Computed values

## CdHgTe2 [P-4m2]
DFT (PBEsol) results
mass per unit volume: 6.827 g/cm3
average distance from each atom to its closest neighbor: 2.818 angstrom
a-axis lattice constant: 4.610 angstrom
lattice parameter c: 6.503 angstrom
average nearest-neighbor distance at the 4-coordinate Te site: 2.821 angstrom

## CsKPb2Cl6 [P4/mmm]
DFT (PBEsol) results
mass per unit volume: 3.772 g/cm3
average distance from each atom to its closest neighbor: 3.025 angstrom
a-axis lattice constant: 5.598 angstrom
lattice parameter c: 11.23 angstrom
average nearest-neighbor distance at the 6-coordinate Pb site: 2.802 angstrom

## OSe₇Ta₄ [P3m1]
PBE+D3(BJ) results
mass per unit volume: 8.985 g/cm3
average distance from each atom to its closest neighbor: 2.516 angstrom
a-axis lattice constant: 3.362 angstrom
lattice parameter c: 24.41 angstrom
average nearest-neighbor distance at the 3-coordinate O site: 2.161 angstrom

## TaW intermetallic [R-3m]
DFT (PBE) results
mass per unit volume: 17.80 g/cm3
average distance from each atom to its closest neighbor: 2.798 angstrom
a-axis lattice constant: 9.180 angstrom
lattice parameter c: 5.596 angstrom

## zincblende InP
DFT (PBE) results
mass per unit volume: 4.587 g/cm3
average distance from each atom to its closest neighbor: 2.578 angstrom
a-axis lattice constant: 5.954 angstrom
average nearest-neighbor distance at the 4-coordinate In site: 2.578 angstrom
lab value: density = 4.79 g/cm³ (cubic), a = 5.86 Å (cubic)

## calcium cadmium sulfide (CaCd₂S₃) [Cmmm]
DFT (PBEsol) results
mass per unit volume: 4.244 g/cm3
average distance from each atom to its closest neighbor: 2.583 angstrom
a-axis lattice constant: 5.138 angstrom
b: 14.58 angstrom
lattice parameter c: 3.773 angstrom
average nearest-neighbor distance at the 8-coordinate Ca site: 3.068 angstrom

## half-Heusler MgPtSb
DFT (PBE) results
mass per unit volume: 8.847 g/cm3
average distance from each atom to its closest neighbor: 2.750 angstrom
a-axis lattice constant: 6.351 angstrom
average nearest-neighbor distance at the 4-coordinate Mg site: 2.750 angstrom
lab value: a = 6.263 Å (filled zincblende type)

## AgCo2Sn [F-43m]
DFT (PBEsol) results
remark: doubtful
mass per unit volume: 9.884 g/cm3

## ilmenite-type GeMgO₃
DFT (PBEsol) results
mass per unit volume: 4.922 g/cm3
average distance from each atom to its closest neighbor: 1.902 angstrom
a-axis lattice constant: 4.962 angstrom
lattice parameter c: 13.76 angstrom
average nearest-neighbor distance at the 6-coordinate Ge site: 1.916 angstrom
lab value: density = 4.97 g/cm³ (ilmenite), a = 4.936, c = 13.76 Å (ilmenite, high-pressure form)

## Zr3Hf2O10 [C2/m]
DFT (PBEsol) results
mass per unit volume: 8.163 g/cm3
average distance from each atom to its closest neighbor: 2.175 angstrom
a-axis lattice constant: 11.84 angstrom
b: 3.570 angstrom
lattice parameter c: 8.744 angstrom
lattice parameter β (conventional cell): 119.5 °

## aluminum bismuth oxide (AlBiO₄) [I-4]
DFT (PBEsol) results
mass per unit volume: 4.257 g/cm3
average distance from each atom to its closest neighbor: 1.804 angstrom
a-axis lattice constant: 5.528 angstrom
lattice parameter c: 7.658 angstrom
shortest interatomic distance involving Bi: 2.001 angstrom

## indium scandium nitride (InScN₂) [P3m1]
DFT-LDA results
mass per unit volume: 5.412 g/cm3
average distance from each atom to its closest neighbor: 2.094 angstrom
a-axis lattice constant: 3.511 angstrom
lattice parameter c: 5.399 angstrom
average nearest-neighbor distance at the 4-coordinate Sc site: 2.086 angstrom

## Pd₃Au₂CoSn₂ intermetallic [Pmm2]
DFT (PBEsol) results
remark: not the ground state
mass per unit volume: 13.06 g/cm3
average distance from each atom to its closest neighbor: 2.780 angstrom
a-axis lattice constant: 4.562 angstrom
b: 5.670 angstrom
lattice parameter c: 4.961 angstrom
average nearest-neighbor distance at the 12-coordinate Co site: 2.818 angstrom

## calcium strontium titanium oxide (CaSrTi₂O₆) [P4mm]
DFT (PBEsol) results
mass per unit volume: 4.547 g/cm3
average distance from each atom to its closest neighbor: 2.031 angstrom
a-axis lattice constant: 3.861 angstrom
lattice parameter c: 7.825 angstrom
average nearest-neighbor distance at the 12-coordinate Ca site: 2.730 angstrom

## tin silicide (SnSi₁₁) [P3m1]
DFT (PBEsol) results
mass per unit volume: 2.812 g/cm3
average distance from each atom to its closest neighbor: 2.375 angstrom
a-axis lattice constant: 3.884 angstrom
lattice parameter c: 19.33 angstrom
average nearest-neighbor distance at the 4-coordinate Sn site: 2.519 angstrom

## strontium niobium tin oxide (Sr₂NbSnO₆) [P4/mmm]
DFT (PBEsol) results
mass per unit volume: 5.991 g/cm3
average distance from each atom to its closest neighbor: 2.186 angstrom
a-axis lattice constant: 4.052 angstrom
lattice parameter c: 8.150 angstrom
average nearest-neighbor distance at the 6-coordinate Nb site: 2.017 angstrom

## tungsten tantalum silicide (W₃TaSi₅) [Cm]
r2SCAN meta-GGA results
mass per unit volume: 11.14 g/cm3
average distance from each atom to its closest neighbor: 2.544 angstrom
a-axis lattice constant: 8.825 angstrom
b: 3.278 angstrom
lattice parameter c: 9.348 angstrom
lattice parameter β (conventional cell): 105.8 °

## Cu₂AuBi intermetallic [F-43m]
r2SCAN meta-GGA results
mass per unit volume: 12.34 g/cm3
average distance from each atom to its closest neighbor: 2.856 angstrom
a-axis lattice constant: 6.596 angstrom
average nearest-neighbor distance at the 8-coordinate Cu site: 2.856 angstrom

## RuPC [Pmm2]
DFT (PBE) results
mass per unit volume: 6.771 g/cm3
average distance from each atom to its closest neighbor: 1.812 angstrom
a-axis lattice constant: 2.886 angstrom
b: 5.065 angstrom
lattice parameter c: 4.834 angstrom
average nearest-neighbor distance at the 2-coordinate Ru site: 2.138 angstrom

## MgCd3O4 [Pm]
DFT (PBEsol) results
mass per unit volume: 5.852 g/cm3
average distance from each atom to its closest neighbor: 2.083 angstrom
a-axis lattice constant: 5.619 angstrom
b: 3.500 angstrom
lattice parameter c: 6.141 angstrom
lattice parameter β (conventional cell): 90.27 °

## indium gallium phosphide (InGa₂P₃) [P3m1]
DFT (PBEsol) results
mass per unit volume: 4.406 g/cm3
average distance from each atom to its closest neighbor: 2.380 angstrom
a-axis lattice constant: 3.945 angstrom
lattice parameter c: 9.707 angstrom
average nearest-neighbor distance at the 4-coordinate P site: 2.421 angstrom

## barium iron lead oxide (BaFe₂PbO₆) [P4/mmm]
DFT (PBEsol) results
mass per unit volume: 7.981 g/cm3
average distance from each atom to its closest neighbor: 2.081 angstrom
a-axis lattice constant: 3.861 angstrom
lattice parameter c: 7.708 angstrom
average nearest-neighbor distance at the 12-coordinate Pb site: 2.708 angstrom

## Mg₃SeTe₂ [Imm2]
DFT (PBEsol) results
mass per unit volume: 3.659 g/cm3
average distance from each atom to its closest neighbor: 2.648 angstrom
a-axis lattice constant: 4.437 angstrom
b: 13.32 angstrom
lattice parameter c: 6.251 angstrom
average nearest-neighbor distance at the 4-coordinate Mg site: 2.717 angstrom

## NbZrC2 [R-3m]
DFT (PBE) results
mass per unit volume: 7.153 g/cm3
average distance from each atom to its closest neighbor: 2.277 angstrom
a-axis lattice constant: 3.240 angstrom
lattice parameter c: 15.95 angstrom
average nearest-neighbor distance at the 6-coordinate Nb site: 2.259 angstrom

## Bi₂GeTe₄ [I-4m2]
DFT (PBE) results
mass per unit volume: 6.984 g/cm3
average distance from each atom to its closest neighbor: 3.055 angstrom
a-axis lattice constant: 6.230 angstrom
lattice parameter c: 12.26 angstrom
average nearest-neighbor distance at the 6-coordinate Bi site: 3.133 angstrom
lab value: Bi2GeTe4 (hexagonal, R-3m): density = 7.54 g/cm³ (experimental density)

## Mn3Ga [Pm-3m]
DFT (PBEsol) results
mass per unit volume: 8.371 g/cm3
average distance from each atom to its closest neighbor: 2.543 angstrom
a-axis lattice constant: 3.597 angstrom
average nearest-neighbor distance at the 12-coordinate Mn site: 2.543 angstrom
lab value: Mn3Ga (tetragonal, I4/mmm): density = 7184 kg/m³ (300 K, from X-ray cell)

## L12 Pd₃Sc [Pm-3m]
DFT (PBEsol) results
mass per unit volume: 9.857 g/cm3
average distance from each atom to its closest neighbor: 2.789 angstrom
a-axis lattice constant: 3.944 angstrom
average nearest-neighbor distance at the 12-coordinate Pd site: 2.789 angstrom
lab value: a = 3.969 Å (diffraction)

## CuPt-ordered InGaSb2 [R3m]
DFT (PBEsol) results
mass per unit volume: 5.623 g/cm3
average distance from each atom to its closest neighbor: 2.695 angstrom
a-axis lattice constant: 4.468 angstrom
lattice parameter c: 21.94 angstrom
shortest interatomic distance involving Ga: 2.647 angstrom

## Mo3NbS8 [Pmm2]
PBE+D3(BJ) results
mass per unit volume: 5.040 g/cm3
average distance from each atom to its closest neighbor: 2.408 angstrom
a-axis lattice constant: 3.190 angstrom
b: 11.91 angstrom
lattice parameter c: 5.527 angstrom
average nearest-neighbor distance at the 6-coordinate Nb site: 2.437 angstrom

## Zn4CI4 [I4/mmm]
DFT (PBEsol) results
mass per unit volume: 6.642 g/cm3
average distance from each atom to its closest neighbor: 2.591 angstrom
a-axis lattice constant: 4.970 angstrom
lattice parameter c: 15.81 angstrom
average distance from the Zn site to its first coordination shell: 2.335 angstrom

## TaRuNi₂ intermetallic [P4/mmm]
DFT (PBE) results
mass per unit volume: 12.54 g/cm3
average distance from each atom to its closest neighbor: 2.628 angstrom
a-axis lattice constant: 3.717 angstrom
lattice parameter c: 3.827 angstrom
average nearest-neighbor distance at the 12-coordinate Ni site: 2.654 angstrom

## gallium germanide (Ga₃Ge₂) [P4/mbm]
r2SCAN meta-GGA results
mass per unit volume: 6.097 g/cm3
average distance from each atom to its closest neighbor: 2.697 angstrom
a-axis lattice constant: 7.048 angstrom
lattice parameter c: 3.887 angstrom
average distance from the Ga site to its first coordination shell: 2.835 angstrom